How well do first-principles methods describe CaPtSi3 (I4mm)?

Debye temperature: measured: 370 K (polycrystal, calorimetric, T^3 term of low-temperature specific heat) | calculated: r2SCAN 364 K
Superconducting temperature: measured: 2.3 K (from the heat capacity's onset, on a polycrystal with impurity phases) | calculated: PBEsol + spin-orbit coupling, by McMillan's formula 0.8 K; anisotropic Eliashberg theory in PBEsol 0.9 K; r²SCAN, by McMillan's formula 2 K; PBEsol + spin-orbit coupling 0.64 K; PBEsol + spin-orbit coupling, by Allen and Dynes formula 0.81 K; isotropic Eliashberg theory in PBEsol 0.9 K; r2SCAN 1.7 K; r²SCAN, by Allen and Dynes formula 2 K; isotropic Eliashberg theory in r²SCAN 1.7 K; anisotropic Eliashberg theory in r²SCAN 1.8 K